Computed values

WC run on ordered Sc₀.₈Al₀.₂N (space group R3̄m), under biaxial strain of -2.4% in the (0001) plane finished: calculated band gap = 0.00 eV
PBEsol run on HfTa4C5 (space group C2/m), +3% shear strain between [010] and [001] finished: calculated band gap = 0.00 eV
PBE run on HfSnSi₂O₈ (space group P2) finished: calculated band gap = 3.30 eV
r2SCAN run on PbSn₄Te₅ (space group I4/mmm), under biaxial strain of +2% in the (100) plane finished: calculated band gap = 0.19 eV
PBEsol run on ordered ZnS₀.₈Se₀.₂ (space group R3m) finished: calculated band gap = 1.53 eV
revPBE run on Cs₂FBr (space group P4/mmm) finished: calculated band gap = 4.58 eV
HSE06 run on titanium dioxide (space group Fd3̄m), pressure: 3 GPa finished: calculated band gap = 4.78 eV [observed: TiO2 (phase not stated) at ambient pressure: band gap = 3.0 eV (bulk)]
TPSS run on TiRuO₄ (space group P4̄2₁m), under biaxial strain of -0.5% in the (100) plane finished: calculated band gap = 0.00 eV
GW (G0W0@PBE) run on cubic boron phosphide finished: calculated band gap = 1.92 eV [observed: band gap = 2.0 eV (adamantine, 300 K)]
PBE0 run on Ga4AlAs4Sb (space group Imm2), -3.6% uniaxial strain along [001], other dimensions held finished: calculated band gap = 1.53 eV
r²SCAN+rVV10 run on HfPd2Te4Se2 (space group P3m1) finished: calculated band gap = 0.00 eV
HSE06@PBE run on InAl₂BP₄ (space group P3m1) finished: calculated band gap = 0.89 eV
HSE03 run on Mo₃Se₅S, 2D form finished: calculated band gap = 1.79 eV
HSE06@PBE run on In₂BN₃ (space group P3m1) finished: calculated band gap = 1.17 eV
LDA run on titanium disulfide (space group P3̄m1), using the SnS₂ cell parameters finished: calculated band gap = 0.17 eV [observed: unstrained TiS2 (1T, P-3m1): band gap = 0.17 eV]
r²SCAN+rVV10 run on WMo3SeTe7 (space group P3m1), -1.5% biaxial strain in the (0001) plane finished: calculated band gap = 0.72 eV
PBEsol run on ordered Zr₀.₂₅Ti₀.₇₅Si (space group Pm), uniaxially strained by -1.2% along [100] finished: calculated band gap = 0.00 eV
HSE06 run on pyrargyrite (Ag3SbS3) (space group R3c), at 1 GPa finished: calculated band gap = 1.56 eV [observed: Ag3SbS3 (pyrargyrite, R3c) at ambient pressure: band gap = 1.84 eV (powder, diffuse reflectance spectroscopy)]
r²SCAN+D3(BJ) run on ordered Cd₀.₇₅Hg₀.₂₅Se (space group Pm) finished: calculated band gap = 0.62 eV
HSEsol run on NbTaN2 (space group Imm2) finished: calculated band gap = 0.00 eV
PBE run on Cs₂Zn₃ZrF₁₂ (space group R3̄m) finished: calculated band gap = 3.78 eV
PBE run on hexagonal close-packed osmium, pressure: 5 GPa finished: calculated band gap = 0.00 eV [observed: Os (P63/mmc) at ambient pressure: band gap = 0 eV (a metal, no gap)]
LDA run on CrCS (space group Pmn21), -1.5% uniaxial strain along [001] finished: calculated band gap = 0.00 eV
AM05 run on Cu₂FCl (space group P4/mmm) finished: calculated band gap = 0.00 eV
r2SCAN run on stannite copper zinc germanium selenide (space group I4̄2m) (remark: doubtful: the gap is so narrow that the bands may be crossed or inverted) finished: calculated band gap = 0.09 eV [observed: Cu2ZnGeSe4 (phase not stated): band gap = 1.6 eV (direct)]
r²SCAN+D4 run on ordered InP₀.₅As₀.₅ (space group I4̄2d), uniaxially strained by +1.5% along [001] finished: calculated band gap = 0.55 eV
HSE06@PBE run on LuGaO₃ (space group P6₃/mmc), +0.75% [0001]/[112̄0] shear strain finished: calculated band gap = 4.02 eV
PBEsol run on CoPt2Si6 (space group I4/mmm) finished: calculated band gap = 0.00 eV
rev-vdW-DF2 run on h-BN (space group P63/mmc), +2% biaxial strain in the (0001) plane, other dimensions held finished: calculated band gap = 3.31 eV [observed: unstrained BN (hexagonal, P63/mmc): band gap = 6.4 eV (approximate)]
PBE+D4 run on antimony trisulfide, 2D form finished: calculated band gap = 1.15 eV
B3PW91 run on ordered Hg₀.₅Zn₀.₅Se (space group P3m1) finished: calculated band gap = 0.93 eV
GW (G0W0@PBE) run on ScCu2InO4 (space group P-3m1) finished: calculated band gap = 1.61 eV